Calculated properties

Cs2SnGeBr6 [No. 83] was studied in DFT-LDA (remark: doubtful: the gap is so narrow that the bands may be inverted), where its directional harmonic mean hole mass ⟨1/mh*⟩⁻¹ equals 0.032 m₀.
Mn4N [No. 215] was studied in GGA-PBEsol (remark: doubtful), where its volume equals 10.1 Å^3/atom. In experiments on Mn4N (Pm-3m), the volume is 11.57 Å³/atom (diffraction).